MoWTe4 [P-6m2] by rev-vdW-DF2 → calculated minimum vertical band gap 0.895 eV
MgHgSe2 [R3m], ε_biax = +1% in the (10-10) plane by HSE06@PBE → calculated minimum vertical band gap 1.088 eV
SrPbTi2O6 [P4mm] by DFT (PBEsol) → calculated minimum vertical band gap 2.034 eV
Na3H6PO7 [R3] by PBE0 → calculated minimum vertical band gap 7.246 eV
Hf4SnPtS12, 2D slab by HSEsol → calculated minimum vertical band gap 2.179 eV
wurtzite gallium(III) nitride [P6_3mc] by GW (G0W0@PBE) → calculated minimum vertical band gap 2.543 eV [experiment: band gap 3.44 eV (wurtzite, 300 K)]
Na6AsPSe8 [P-4] by HSE06@PBE → calculated minimum vertical band gap 1.509 eV
Mg2Cd2Se3Te [P3m1], ε_biax = +3.6% in the (0001) plane by PBE0 → calculated minimum vertical band gap 2.521 eV
rutile (titania), ε_[100] = -1%, uniaxial by HSE06 hybrid DFT → calculated minimum vertical band gap 3.404 eV [experiment: unstrained TiO2 (rutile, P42/mnm): smallest direct gap 3.2 eV]
anatase-type stannic oxide, uniaxial [001] strain of +3%, laterally clamped by GW (G0W0@PBE) → calculated minimum vertical band gap 3.360 eV [experiment: unstrained SnO2 (P42/mnm): band gap 3.6 eV (bulk)]
Zn2SeTe [P-4m2] by DFT (PBEsol) → calculated minimum vertical band gap 0.909 eV [experiment: ZnSe0.5Te0.5 (alloy, F-43m): band gap 2.3 eV]
Zn2GeSiN4 [Pc], +2.25% biaxial strain in the (001) plane, other dimensions held by HSE06@PBE → calculated minimum vertical band gap 3.844 eV
Sc2InAlO6 [R3], P = 2 GPa by HSE03 → calculated minimum vertical band gap 5.422 eV
CsTaS3 [P6_3mc], in the CsTaSe3 lattice by DFT (PBE) → calculated minimum vertical band gap 0.714 eV
MgCdSe2 [R3m] by HSE06@PBE → calculated minimum vertical band gap 2.192 eV
YScAlN3 [P3m1] by DFT (PBE) → calculated minimum vertical band gap 1.528 eV
Pb2BiTaO6 [I4/m] by PW91 → calculated minimum vertical band gap 1.907 eV
CsBiF6 (caesium hexafluorobismuthate) [R-3], ε_biax = -1% in the (0001) plane by HSE06@PBE → calculated minimum vertical band gap 5.091 eV
Cd2P2O7 (cadmium diphosphate) [C2/m], in the Cd2V2O7 lattice by DFT (PBE) → calculated minimum vertical band gap 2.387 eV
BaCaTi2O6 [P4/mmm] by DFT-LDA → calculated minimum vertical band gap 1.992 eV
AgInW2O8 (silver indium tungsten oxide) [P2/c], ε_biax = -1.6% in the (001) plane by LAK → calculated minimum vertical band gap 2.274 eV [experiment: AgInW2O8 (P2/c): band gap 3.12 eV (nanostructure, UV-vis diffuse reflectance)]
ZnSiSe3 [Cm], at 0.5 GPa by HSE06@PBE → calculated minimum vertical band gap 1.206 eV
delafossite CuAlO2 [R-3m] by GW (G0W0@PBE) → calculated minimum vertical band gap 3.517 eV
ZrS2 (zirconium(IV) sulfide) [P4_2/nmc] by HSE06@PBE → calculated minimum vertical band gap 1.983 eV